SevenNet-l3i5 (machine-learned potential) run on TaRh in Pmma, No. 51 finished: mean atomic volume = 16.1 Å³/atom
r2SCAN meta-GGA run on chalcopyrite-type ZGP, (110)-plane biaxial strain: -1.5% finished: mean atomic volume = 19.4 Å³/atom [measured: unstrained ZnGeP2 (I-42d): volume 20.05 Å³/atom (diffraction)]
HISS run on Zr6CBi in R-3, No. 148 finished: mean atomic volume = 21.2 Å³/atom
EAM (force field) run on Co2Pt2Ni3 in Cmmm, No. 65 finished: mean atomic volume = 11.8 Å³/atom